With DFT (PBEsol), we obtain for Sc6AlN7 (space group Immm) (-0.8% biaxial strain in the (001) plane) (remark: without LO-TO splitting) a highest-frequency Γ mode without LO–TO splitting of 694 cm-1.
With r2SCAN meta-GGA, we obtain for TaCuAl2 (space group P4/mmm) (remark: without LO-TO splitting) a highest-frequency Γ mode without LO–TO splitting of 377 cm-1.
With MACE-MPA-0 (machine-learned potential), we obtain for Zr6AuAg (space group Pm-3) (remark: without LO-TO splitting) a highest-frequency Γ mode without LO–TO splitting of 177 cm-1.
Calculations on Ba2CdSbO6 (space group Fm-3m) with vdW-DF2 (remark: without LO-TO splitting) yield a highest-frequency Γ mode without LO–TO splitting of 623 cm-1.
With PET-MAD-S 1.6 (machine-learned potential), we obtain for rocksalt InAs (space group Fm-3m) (-1.5% [110] uniaxial strain) (remark: without LO-TO splitting) a highest-frequency Γ mode without LO–TO splitting of 117 cm-1. When unstrained InAs (F-43m) is measured, the highest zone-centre phonon is 216.3 cm⁻¹ (Raman line scan).
Calculations on ScNi4Zn (space group F-43m) with SevenNet-0 (machine-learned potential) (remark: without LO-TO splitting) yield a highest-frequency Γ mode without LO–TO splitting of 337 cm-1.
With HSE06 hybrid DFT, we obtain for AgAlSe2 (space group P3m1) (remark: without LO-TO splitting) a highest-frequency Γ mode without LO–TO splitting of 368 cm-1.
With r2SCAN meta-GGA, we obtain for ordered In0.25Al0.75P (space group P-4m2) (at a pressure of 0.5 GPa) (remark: without LO-TO splitting) a highest-frequency Γ mode without LO–TO splitting of 465 cm-1.
With PET-OMAD-S (machine-learned potential), we obtain for Sc2ZrN (space group Immm) (remark: without LO-TO splitting) a highest-frequency Γ mode without LO–TO splitting of 528 cm-1.
Calculations on ScRhNiCu (space group F-43m) with DFT (PBEsol) (remark: without LO-TO splitting) yield a highest-frequency Γ mode without LO–TO splitting of 231 cm-1.
Calculations on ordered PbS0.6Se0.4 (space group R-3m) with r2SCAN meta-GGA (remark: without LO-TO splitting) yield a highest-frequency Γ mode without LO–TO splitting of 230 cm-1.
With DFT (PBEsol), we obtain for Mg2Hg3Se3Te2 (space group R3m) (+3% biaxial strain parallel to (0001)) (remark: without LO-TO splitting) a highest-frequency Γ mode without LO–TO splitting of 291 cm-1.
With HISS, we obtain for Ta2NbSi2 (space group P4/mbm) (remark: without LO-TO splitting) a highest-frequency Γ mode without LO–TO splitting of 494 cm-1.
With DFT (PBEsol), we obtain for VNi2Ag (space group P4/mmm) (at the lattice parameters of VPd2Ag) (remark: without LO-TO splitting) a highest-frequency Γ mode without LO–TO splitting of 232 cm-1.
With vdW-DF3-opt1, we obtain for KNaCdTe2 (space group I-4m2) (remark: without LO-TO splitting) a highest-frequency Γ mode without LO–TO splitting of 213 cm-1.
With r2SCAN meta-GGA, we obtain for HfSiGe2O8 (space group P2/m) (remark: without LO-TO splitting) a highest-frequency Γ mode without LO–TO splitting of 873 cm-1.
Calculations on RuGe2 (space group C2/m) with r2SCAN meta-GGA (remark: without LO-TO splitting) yield a highest-frequency Γ mode without LO–TO splitting of 331 cm-1.
With PET-MAD-S 1.6 (machine-learned potential), we obtain for Hf4Al2CN (space group P-3m1) (remark: without LO-TO splitting) a highest-frequency Γ mode without LO–TO splitting of 610 cm-1.
With r2SCAN meta-GGA, we obtain for pyroxene-type BiGaO3 (remark: without LO-TO splitting) a highest-frequency Γ mode without LO–TO splitting of 739 cm-1.
With HSE06 hybrid DFT, we obtain for PbCuAgGeS3Se (space group P1) (remark: without LO-TO splitting) a highest-frequency Γ mode without LO–TO splitting of 388 cm-1.
Calculations on MgB2SeS3 (space group Cm) with optPBE-vdW (remark: without LO-TO splitting) yield a highest-frequency Γ mode without LO–TO splitting of 746 cm-1.
With MACE-MPA-0 (machine-learned potential), we obtain for hexagonal FeGe (space group P6/mmm) (biaxially strained by +3% in the (10-10) plane, cell otherwise fixed) (remark: without LO-TO splitting) a highest-frequency Γ mode without LO–TO splitting of 281 cm-1. When unstrained FeGe (cubic B20, P213) is measured, the highest zone-centre phonon is 290 cm⁻¹ (single crystal, far-infrared reflectivity).
Calculations on Cd2Hg3SSe4 (space group R3m) with r2SCAN meta-GGA (remark: without LO-TO splitting) yield a highest-frequency Γ mode without LO–TO splitting of 251 cm-1.
With HSE06 hybrid DFT, we obtain for LiRuF6 (space group P312) (+3% biaxial strain parallel to (11-20)) (remark: without LO-TO splitting) a highest-frequency Γ mode without LO–TO splitting of 669 cm-1.